| formula | symmetry | system | method | remark | result | experiment |
|---|---|---|---|---|---|---|
| Ge2MnTe4 | C2/m | - | DFT-HSE06 | - | calculated energy gap 0.00 eV | - |
| GeSi3 | P-3m1 | - | DFT-PBEsol | - | lowest optical phonon frequency at Γ (imaginary shown as negative) 63.15 1/cm | - |
| HfI6Rb2 | R-3 | - | HSE06+D3 | - | calculated direct gap E_g,dir 3.224 eV | - |
| Ti3WAl2 | P-3m1 | - | DFT-PBEsol | - | bulk elastic modulus 152 GPa | - |
| PdV8 | I4/mmm | - | MACE-MPA-0 (machine-learned potential) | without LO-TO splitting | ω_max(Γ) 264 1/cm | - |
| chalcopyrite AlCuS2 | - | - | Hartree-Fock | - | volume 21.2 Å³ per atom | volume = 18.38 Å³/atom (diffraction) |
| Pd9Ag2Au | P-3m1 | - | N12 | - | volume 15.3 Å³ per atom | - |
| In2Lu3YZn2 | P-4m2 | - | PET-OMat-S (machine-learned potential) | - | E_f -0.39 eV atom⁻¹ | - |
| Ga2In2S3Te | Cm | - | rVV10 | - | m_e* 0.11 m₀ | - |
| GeSeSnTe | Pm | - | MS1 | - | volume 27.7 Å³ per atom | - |
| B2HfPt2 | I4/mmm | - | DFT-PBEsol | doubtful: the cell is unstable against strain in DFT | elastic constant C11 139.3 GPa; elastic constant C12 509.4 GPa; elastic constant C13 165.3 GPa; elastic constant C33 496.1 GPa; elastic constant C44 124.3 GPa | - |
| Mg2Cd3STe4 | R3m | - | AM05 | - | m_e* 0.11 m₀ | - |
| GeHf3O8 | Pmmm | - | r2SCAN+rVV10 | - | calculated direct gap E_g,dir 2.258 eV | - |
| AsN2Ti3 | P63/mmc | - | HISS+SOC | - | electronic density of states near the Fermi level (within about 0.4 eV) 0.414 states/eV per atom | - |
| zircon DyO4V | - | - | PBEsol+U | - | magnetic moment 0.83 μB/atom | - |
| F7InLaLu | Amm2 | - | HISS | - | calculated energy gap 5.33 eV | - |
| CMo2NTa2 | Imm2 | - | r2SCAN+SOC | - | electronic density of states near the Fermi level (within about 0.2 eV) 0.431 states/eV per atom | - |
| Ag2AuSn2 | P3m1 | - | DFT-r2SCAN | - | E_f 0.06 eV atom⁻¹ | - |
| CaMgO2 | Pmmn | (001) biaxial strain, ε = +1.6% | DFT-HSE06 | - | calculated energy gap 5.72 eV | - |
| GeInO3 | P-31m | - | r2SCAN+rVV10 | - | E_f -1.72 eV atom⁻¹ | - |
| Hf2LaNbO8 | I-4 | - | DFT-r2SCAN | doubtful | hole effective mass m_h* harmonically averaged over directions 2.231 m₀ | - |
| Ni6WZn | P4/mmm | (001) biaxial strain, ε = +1% | DFT-HSE06 | - | calculated energy gap 0.00 eV | - |
| AgAuCa2Te6Y2 | Amm2 | - | HLE16 | - | calculated energy gap 1.21 eV | - |
| HfO2 | Pca21 | -1% biaxial strain in the (100) plane | DFT-r2SCAN | - | cell length a 5.282 Å; lattice parameter b 4.980 Å; unit-cell edge length c 5.009 Å; theoretical density 10.61 g/cm³; mean NN distance 2.051 Å; minimum first-shell coordination distance d_min of Hf 2.022 Å | unstrained HfO2 (phase not stated): density = 10.108 g/cm³ (X-ray diffraction) |